Formula	Symmetry	System	Functional	Computed energy gap [eV]	lab value
Hf6N2O	P-31m	at 5 GPa	r2SCAN	0.00	-
Sr$_{2}$AlO$_{3}$H	I4mm	-	HSE06	5.25	-
Ni$_{2}$AgSn$_{2}$	P3m1	-	HSE06	0.00	-
LiTiIrSn	F$\bar{4}$3m	at the lattice parameters of LiHfIrSn	HSE06	1.68	-
wurtzite zinc telluride	-	biaxially strained by +1% in the (11$\bar{2}$0) plane	GLLB-SC	1.72	ZnTe (P63mc): band gap 2.3 eV (nanostructure, micro-photoluminescence of single nanowires at room temperature)
LuZrPSe	R3m	-	HISS	0.00	-
TiVC	P4/nmm	-	LDA	0.00	-
Mn$_{3}$ZnC	Pm$\bar{3}$m	-	LDA	0.00	-
Sr$_{2}$CdO$_{3}$	P$\bar{3}$m1	-	DD-RSH-CAM	4.58	-
Nb3Mo3Al2	R32	-	SCAN	0.00	-
beryllium monosulfide	P4$_{2}$/mnm	uniaxial strain ε = -0.5% along [001]	DD-r2SCANH	4.90	unstrained BeS (F-43m): band gap 5.5 eV
ordered Hf$_{0.25}$Zr$_{0.25}$Ti$_{0.5}$S$_{2}$	P3m1	-	HISS	1.39	-
CsK$_{2}$Tl$_{2}$H$_{5}$	C2/m	-	HSE06	0.92	-
thortveitite (scandium pyrosilicate)	C2/m	-	HSE06	6.37	-
ordered Ba$_{0.5}$Sr$_{0.5}$Cl$_{2}$	P4/mmm	-	r2SCAN50	9.22	-
wurtzite boron monophosphide	-	-	CAM-B3LYP	4.71	BP (F-43m): band gap 2.0 eV (300 K)
ordered CdS$_{0.25}$Se$_{0.5}$Te$_{0.25}$	I$\bar{4}$2m	-	HLE17	1.49	-
AgSn	Pmma	at the lattice parameters of AgAl	SCAN	0.00	-
CdAlAsSe	R3m	-3% biaxial strain in the (0001) plane	LDA	0.77	-
HfW2O8	P-3m1	+1.6% biaxial strain in the (0001) plane, other dimensions held	mBEEF	4.08	-
InRh$_{2}$Si	P4/mmm	at the lattice parameters of MgRh$_{2}$Si	LDA+SOC	0.00	-
CuTlGeS4	I-4	-	HSE06	1.55	-
CaN$_{2}$Cl$_{2}$	C2/m	biaxially strained by +1.6% in the (001) plane	r2SCAN+rVV10	6.03	-
Cu$_{2}$In	Fd$\bar{3}$m	-	SOGGA11	0.00	-
GaAl3P2As2	Amm2	-	HSE06	1.93	-
Ba$_{4}$SbICl$_{4}$	Cm	uniaxial strain ε = +0.5% along [010]	TPSSh	2.29	-
WFe$_{2}$Ni	P4/mmm	under 2.5 GPa	PBEsol+DMFT	0.00	-
IrZnCuGa	F$\bar{4}$3m	-	HSE06	0.00	-
Y$_{6}$In$_{3}$PN$_{2}$	C2/m	-	HSE06	0.00	-
ordered GaTe$_{0.5}$S$_{0.5}$	P6$_{3}$mc	-	DD-r2SCANH	1.79	-
hexagonal Gd2O3	P-3m1	-3.6% biaxial strain in the (10-10) plane	HISS	5.96	unstrained Gd2O3 (Ia-3): band gap 5.3 eV (approximate)
rock salt hafnium(III) nitride	-	sheared by +5.4% between the [001] and [110] axes	HSE06	0.00	unstrained HfN (Fm-3m): band gap 0 eV (a metal, no gap)